First-principles data

At the B3PW91 level, alpha-CsCl [Pm-3m, #221] (-1.5% biaxial strain parallel to (111)) shows a calculated band gap Eg of 7.21 eV. As measured, unstrained CsCl (Pm-3m) has a band gap of 8.3 eV. At the HSE06 hybrid DFT level, a two-dimensional structure of CrFeBr6 (+1.6% in-plane biaxial strain) (remark: not the ground state) shows a calculated band gap Eg of 2.50 eV. At the DFT (PBEsol) level, CdSiO3 [Imm2, #44] shows a calculated band gap Eg of 1.63 eV. Experiment gives CdSiO3 (P21/c) a band gap of 5.1 eV (powder, 10 K, synchrotron UV-VUV luminescence excitation edge). At the DFT (PBEsol) level, NaLaZr2O6 [Imm2, #44] shows a calculated band gap Eg of 3.80 eV.